We ran PBEsol on V₂Nb₂BaO₁₁ (R-3m) (remark: doubtful: it includes the strain energy of another functional's geometry) and found that its formation energy per atom is -2.68 eV atom⁻¹.

We ran PBE on a sheet of indium monosulfide (InS) (uniaxial ΔL/L_0 = +0.8% along the in-plane direction orthogonal to a shortest lattice vector) and found that its E_vac − E_CBM is 4.68 eV.

We ran PBE on orthorhombic nickel monosilicide (Pnma) and found that its electronic DOS g(E_F) is 0.235 states/eV per atom.

When Ta₂LuScO₈ (P2) (uniaxially strained by -1.5% along [001]) is calculated with PET-OMat-S (machine-learned potential), the mean atomic volume is 12.2 Å³ per atom.

As measured, ZnMgO2 (alloy, P63mc) has a band gap of 4.5 eV (film). When ZnMgO₂ (P3m1) is calculated with PBE0@PBE, the calculated lowest direct bandgap is 4.206 eV.

We ran GFN1-xTB (tight binding) on Mo₃WS₈ (Pmm2) (remark: doubtful: it relaxed to a cell whose proportions differ from the given one's by over 8%; without LO-TO splitting) and found that its maximum zone-center phonon frequency (no LO-TO splitting) is 428 cm⁻¹.

When PtCo3SiGe3 (Pm) is calculated with SCAN, the DOS near E_F (about ±0.2 eV) is 0.355 states/eV per atom.

We ran vdW-DF-cx on CrMoO₆ (Amm2) and found that its mean atomic volume is 13.7 Å³ per atom.

When In2AlP2Bi (P3m1) is calculated with PET-OMAD-S (machine-learned potential), the bulk modulus is 55 GPa.

We ran SevenNet-0 (machine-learned potential) on MoSi2-type Au2Al (I4/mmm) (at 8 GPa) (remark: without LO-TO splitting) and found that its maximum zone-center phonon frequency (no LO-TO splitting) is 207 cm⁻¹.

We ran EAM (force field) on NiPd₃Co₂Fe₂ (P2/m) ((001) biaxial strain, ε = -1.6%) and found that its strain energy is 6.645 meV atom⁻¹ and its average in-plane stress (σ_xx + σ_yy)/2 (tensile > 0) is -5.372 GPa.

When SnCdTe2 (P-6m2) (at 4 GPa) is calculated with rev-vdW-DF2, the DOS near E_F (about ±0.2 eV) is 0.481 states/eV per atom.

We ran PBE on Cd₂PbF₆ (I4/mmm) ((001) biaxial strain, ε = -1.5%) and found that its mean atomic volume is 14.7 Å³ per atom.

When La2ScInO6 (P21/c) (-2.4% biaxial strain in the (001) plane) is calculated with PBEsol, the a is 5.532 angstrom, the b lattice parameter is 5.713 angstrom, the c-axis length is 10.02 angstrom, the D_calc is 6.726 g/cm³, the mean NN distance is 2.130 angstrom and the distance from indium to the closest atom in its first coordination shell is 2.118 angstrom.

We ran r²SCAN on MoWTiTa (Pmmn) (uniaxially strained by -1.5% along [100]) and found that its a is 3.166 angstrom, its b lattice parameter is 4.592 angstrom, its c-axis length is 8.979 angstrom, its D_calc is 12.94 g/cm³, its mean NN distance is 2.710 angstrom and its distance from tantalum to the closest atom in its first coordination shell is 2.737 angstrom.

We ran RPBE on PbHgSe₂ (P3m1) and found that its lowest optical-branch frequency at the BZ center (negative for an imaginary mode) is 15.98 cm⁻¹.